Simulation summary

When ZnBe15O16 (No. 160) (temperature: 300) is calculated with Boltzmann equation in r2SCAN, the mean lattice thermal conductivity in r2SCAN at 300 K is 135.7 W/(m K), the mean width of the phonons, as a share of their frequency, at 300 K by the Boltzmann equation in r2SCAN is 0.25 % and the share of the lattice thermal conductivity that is tunnelling between modes at 300 K by the Boltzmann equation in r2SCAN is 2.22 %.

When NaCu3TiSe4 (No. 215) (temperature: 900, bands: hse06, carriers: electrons, doping: 19) is calculated with AMSET without the carriers' screening of phonons (r2SCAN's bands fitted to HSE06's, with spin-orbit coupling), the Seebeck coefficient with 10¹⁹ electrons per cm³ at 900 K by AMSET is -586 μV/K, the peak power factor with electrons at 900 K by AMSET is 10.5 μW/(cm K²), the peak power factor with electrons at 900 K by AMSET along the best axis is 10.5 μW/(cm K²), the ratio of the best axis's peak power factor with electrons at 900 K by AMSET to the worst axis's at that doping is 1.0 and the peak figure of merit with electrons at 900 K for an assumed lattice is 0.79.

We ran linear response in r2SCAN on LaRh3B2 (P6/mmm) (spin-orbit: if heavy) and found that its electron-phonon coupling λ is 0.83. In experiments on it, the electron–phonon coupling constant is 0.43 (hexagonal kagome-layered structure, by McMillan's formula, heat capacity with McMillan formula).

When Ti5Sn3O16 (P-4m2) is calculated with r2SCAN+U, the net moment is 0.00 μB/atom.

We ran r2SCAN on Nb6NiSn (No. 200) and found that its volume is 17.5 Å³/atom.

We ran r2SCANh on PbSiO3 (No. 221) (remark: without LO-TO splitting) and found that its top optical phonon is 574 cm-1.

When CuGaSi2As4 (No. 82) is calculated with r2SCAN+rVV10, the bulk modulus is 84 GPa.

When YCoC (No. 47) is calculated with r2SCAN, quasi-harmonic to first order, the mean linear thermal expansion at 300 K by r2SCAN is 5.9 10⁻⁶/K, the mean linear thermal expansion from 300 to 1000 K by r2SCAN is 7.0 10⁻⁶/K, the mean Grüneisen parameter at 300 K by r2SCAN is 1.04 and the thermal pressure coefficient at 300 K by r2SCAN is 2.28 MPa/K.